Formula  Symmetry  Method  Result  experiment
trigonal Sc$_2$TeO$_6$ (scandium tellurate)  P321, No. 150  HSE06  calculated direct gap E$_g$^dir 5.07 eV  -
monoclinic LaMo$_2$SbO$_9$  C2/c, No. 15  HSE06  calculated direct gap E$_g$^dir 4.37 eV  -
AgGaTe2  I-42d  HSE06  calculated direct gap E$_g$^dir 1.25 eV  band gap 1.32 eV (chalcopyrite, 298 K, direct)
MnSn2O6  P42/mnm  HSE06  calculated direct gap E$_g$^dir 3.04 eV; mass per unit volume 6.50 g/cc; energy above the convex hull of competing phases 42 meV atom⁻¹  -
monoclinic Cu$_2$HgSnTeSe$_3$  Cm, No. 8  HSE06  calculated direct gap E$_g$^dir 0.26 eV; bandgap calculated with spin–orbit coupling (SOC) 0.17 eV  -
Ba2YTaO6  I4/m  HSE06  calculated direct gap E$_g$^dir 5.11 eV; bandgap calculated with spin–orbit coupling (SOC) 5.05 eV; mass per unit volume 7.09 g/cc; energy above the convex hull of competing phases -64 meV atom⁻¹  Ba2YTaO6 (Fm-3m): band gap 4.6 eV (powder, diffuse reflectance)
trigonal ZnGeTeO$_6$  P312, No. 149  HSE06  calculated direct gap E$_g$^dir 4.12 eV; bandgap calculated with spin–orbit coupling (SOC) 3.97 eV  -
tetragonal MgHg$_2$CdSe$_4$  I-42m, No. 121  r2SCAN+rVV10  calculated direct gap E$_g$^dir 0.64 eV  -